DFT-PBEsol predicts that Hg substituting for Ag in KAgF4 (space group I4/mcm) (1 in 4) has a calculated widest gap near the Fermi level of 2.684 eV and a calculated gap between filled and empty levels of 0.454 eV.

RS-DDH predicts that MgInAlSe₄ (space group I4̄, tetragonal) has a calculated widest gap near the Fermi level of 3.136 eV and a calculated gap between filled and empty levels of 3.136 eV.

DFT-PBEsol gives a neutral native Zn interstitial (Znᵢ) in ZnO (zinc(II) oxide) (space group Pbca, orthorhombic) (32-atom cell) a calculated widest gap near the Fermi level of 0.884 eV and a calculated gap between filled and empty levels of 0.884 eV. Measurements on undoped ZnO (phase not stated) find a band gap of 3.2 eV (near room temperature).

DFT-HSE06 gives a neutral Te vacancy (next to 2 Cd and 2 Hg) in CdHg2ZnTe4 (space group P-4m2) (32-atom cell) a calculated widest gap near the Fermi level of 1.057 eV and a calculated gap between filled and empty levels of 1.057 eV.

PBE0-1/3 predicts that W substituting for Zn in ZnMoO4 (space group P2/c) (1 in 4) (remark: doubtful) has a calculated widest gap near the Fermi level of 2.160 eV. When undoped ZnMoO4 (P2/c) is measured, the band gap is 3.17 eV (powder, diffuse reflectance).

HISS gives Ge substituting for Sn (Ge_Sn) in ordered Sn₀.₅Si₀.₅O₂ (space group Cmmm, orthorhombic) (1 in 4) a calculated widest gap near the Fermi level of 5.762 eV and a calculated gap between filled and empty levels of 5.762 eV.

vdW-DF-C09 gives Ir substituting for Rh (Ir_Rh) in RhTe₆I₃ (space group R3̄c, rhombohedral) (1 in 4) a calculated widest gap near the Fermi level of 0.888 eV and a calculated gap between filled and empty levels of 0.888 eV.

r2SCAN+rVV10 gives Bi substituting for Sn in In2SnTeO8 (space group Cmmm) (1 in 4) a calculated widest gap near the Fermi level of 0.889 eV and a calculated gap between filled and empty levels of 0.000 eV.

mBEEF gives a neutral O interstitial in Al8As7Sb (space group Cm) (48-atom cell) a calculated widest gap near the Fermi level of 1.527 eV and a calculated gap between filled and empty levels of 1.527 eV.

DD-RSH-CAM gives Cu2ZnGeS3Te (space group Cm) a calculated widest gap near the Fermi level of 1.351 eV and a calculated gap between filled and empty levels of 1.351 eV.

DFT (LDA) predicts that NaAgF₄ (space group I4/mcm, tetragonal) has a calculated widest gap near the Fermi level of 3.670 eV and a calculated gap between filled and empty levels of 1.387 eV.

DFT-HSE06 predicts that Ge substituting for Cd (Ge_Cd) in wurtzite-stannite Cu₂CdSiS₄ (1 in 4) has a calculated widest gap near the Fermi level of 2.447 eV and a calculated gap between filled and empty levels of 2.447 eV. Experimentally, undoped Cu2CdSiS4 (orthorhombic, Pmn21) has a band gap of 2.45 eV.